Calculated properties

HSE06@PBE predicts that monoclinic In₃Al₂GaP₃As₃ [Cm] ([001] axis strained by -3%, remaining dimensions unchanged) has a theoretical smallest valence-to-conduction band gap at the same k-point of 1.913 eV.
LDA predicts that alpha-tin monoselenide (remark: doubtful) has a hole effective mass (harmonic mean over directions) of 0.235 mₑ. Experimentally, it has a hole mass of 0.15 m_e (orthorhombic, density-of-states).
PBE+U predicts that a nanosheet of CdZnBr₄ has a conduction band minimum below the vacuum level of 3.52 eV.
LAK predicts that scheelite hafnium germanate (at 5 GPa) has a volume per atom of 10.3 Å3/atom. In the lab, HfGeO4 (I41/a) at ambient pressure shows a volume of 10.34 Å³/atom (diffraction).
GGA-PBE predicts that tetragonal Ba₂ZrTiO₆ [P4/mmm] has a theoretical smallest valence-to-conduction band gap at the same k-point of 2.360 eV.
GFN1-xTB (tight binding) predicts that trigonal WMoS₃Se [P3m1] (remark: doubtful: it relaxed to a cell whose proportions differ from the given one's by over 8%) has a volume per atom of 17.7 Å3/atom.
HSE predicts that 2H-LiNbS₂ ([112̄0] axis strained by -3.6%, remaining dimensions unchanged) has a theoretical band gap of 1.20 eV.
SevenNet-0+D3(BJ) (machine-learned potential) gives rhombohedral BiSb₃Te₆ [R3m] (under biaxial strain of +1% in the (0001) plane) an E(ε) − E(0) of 0.883 meV per atom and a direction-averaged in-plane stress σip (positive for tension) of 0.428 GPa.
GGA-PBEsol gives zinc-blende aluminum phosphide [F4̄3m] (cell parameters taken from GaP) a Poisson's ratio νH in the Hill approximation of 0.287, a polycrystalline longitudinal sound velocity of 8.020 km s⁻¹, a transverse acoustic velocity vT in polycrystalline form of 4.380 km s⁻¹ and a θD^el of 534.8 K. Measurements on unstrained AlP (F-43m) find a Debye temperature of 687 K (300 K).
B3LYP gives orthorhombic Ba₅P₄ [Pnma] (uniaxial strain ∥ [001]: -0.8%) a theoretical band gap of 2.19 eV.
r²SCAN+rVV10 gives orthorhombic Cd₄SeTe₃ [Pmm2] (under biaxial strain of -3% in the (100) plane) an electron effective mass m* of 0.09 mₑ.
r²SCAN gives orthorhombic Fe₃Pt₄Ni₅ [Pmmm] ([001] axis strained by +2.4%, remaining dimensions unchanged) an average DOS within approximately ±0.4 eV of the Fermi level of 0.630 states/eV per atom, a spin polarisation near the Fermi level of -52.81 % and a largest single-site spin moment (m_max) of 3.377 μ_B.
HSE gives a sheet of GeSe an ionization potential of 4.79 eV.
PBE+D3(BJ) gives orthorhombic W₃MoSe₈ [Imm2] (under biaxial strain of +1% in the (001) plane, other dimensions fixed) a mean distance to the closest neighbouring atom of 2.534 Å, a distance from selenium to the closest atom in its first coordination shell of 2.530 Å and a maximum first-shell bond length around selenium of 2.542 Å.
HSE06@PBE predicts that rhombohedral PbCdSe₂ [R3m] has a theoretical smallest valence-to-conduction band gap at the same k-point of 2.196 eV.
GGA-PBEsol gives orthorhombic ScGaN₂ [Pmc2₁] a volume per atom of 12.7 Å3/atom.
LDA gives rhombohedral B₂AsSb [R3m] a theoretical band gap of 0.68 eV.
revTPSS predicts that Ga6N3P2As [P3m1] (+2.4% biaxial strain in the (0001) plane, other dimensions held) has an average DOS within approximately ±0.4 eV of the Fermi level of 0.070 states/eV per atom.
GGA-PBEsol gives SnGe3Si2N8 [Pm] a theoretical band gap of 2.17 eV.
HSEsol gives a nanosheet of Hf₂TiSnS₈ (uniaxial strain εyy = +0.5%, y in-plane and ⊥ shortest lattice vector) a theoretical band gap of 1.41 eV.
LDA gives a sheet of GeTe an E_form of 0.06 eV per atom.
GGA-PBE predicts that Pt6STe5 [Cm] (+1.8% shear strain between [100] and [010]) has a theoretical band gap of 0.00 eV.
LDA gives hexagonal boron nitride [P6̄m2] (under biaxial strain of +1% in the (0001) plane) a lowest optical phonon frequency at Γ (imaginary shown as negative) of 44.37 cm-1.
PET-OMat-S (machine-learned potential) predicts that tetragonal Li₂CdSiS₄ [I4̄] has a volume per atom of 21.3 Å3/atom.